Calculated properties

* cobalt metal (Fm-3m, cubic): PBE density of states within about 0.2 eV of the Fermi energy 1.184 states/eV per atom, mean Fermi velocity ⟨vF⟩ 3.708 10⁵ m/s, near-EF spin polarization -73.46 %, Voigt–Reuss–Hill shear modulus 104.9 GPa, VRH-averaged elastic modulus E 271.2 GPa, C11 300.8 GPa; vs expt.: Young's modulus 199.7 GPa (β (fcc), 298 K), C11 225 GPa (298 K); Co (P63/mmc): shear modulus 75 GPa
* monoclinic strontium zinc tungstate, -1% (001) biaxial strain: HSE06@PBE (remark: doubtful: the step to a band edge, which was taken from another method's bands, may not hold here) calculated band gap 5.0 eV